First-principles data

formula	symmetry	case	method	remark	result	measured
Ca4Te3O	Pm-3m, No. 221	-	LAK	doubtful: it includes the strain energy of another functional's geometry	alloy formation enthalpy from the Fm-3m parent compounds CaO and CaTe 446.8 meV atom⁻¹	-
Cd5Sn3Se8	R-3m, No. 166	ε_biax = -3% in the (0001) plane	r2SCAN	-	density of electronic states g(E) within roughly 0.4 eV on either side of the Fermi level 0.136 states/eV per atom; strain energy per atom 13.86 meV atom⁻¹; average in-plane stress (σxx + σyy)/2 (tensile > 0) -3.103 GPa	-
wurtzite GaN	-	-	PBEsol+D3	-	V/N 11.4 Å³/atom	volume 11.52 Å³/atom (diffraction)
CaPtZnAl2	I4mm, No. 107	-	HSEsol+SOC	-	V/N 18.9 Å³/atom	-
Hf4NiAl	I422, No. 97	-	r2SCAN	-	V/N 18.9 Å³/atom	-
Zn4InGaO7	P6_3/mmc, No. 194	ε_biax = -1.2% in the (11-20) plane	PBEsol	doubtful	low-frequency dielectric constant 11.1	-
Ba2Rh	P-3m1, No. 164	-	r2SCAN	-	ρ(300 K) 50.7 micro-ohm cm	-
Cu5SnSb	P4/mmm	-	PET-OMat-S (machine-learned potential)	-	B0 92 GPa	-
WNb2C2Si	P63/mmc	-	HSE06	-	E_f -0.32 eV/atom	-
Pt2Al3	P-3m1, No. 164	-	PBEsol	-	density of electronic states g(E) within roughly 0.2 eV on either side of the Fermi level 0.173 states/eV per atom; Drude plasma energy ħω_p averaged over directions 5.434 eV; ħω_p,ab 5.933 eV; Drude ħω_p (c-axis component) 4.267 eV; orientation-averaged ρλ product 17.11 10⁻¹⁶ Ω m²; in-plane ρ0 × λ (⊥ c) 14.34 10⁻¹⁶ Ω m²	-
zinc-blende BeO	-	pressure: 2 GPa	r²SCAN+D3(BJ)	-	V/N 6.8 Å³/atom	BeO (P63mc) at ambient pressure: volume 6.90 Å³/atom (diffraction)
MnFeAuAl3	I4/mmm, No. 139	-	PET-OMat-S (machine-learned potential)	doubtful: it relaxed to a cell whose proportions differ from the given one's by over 8%	B0 129 GPa	-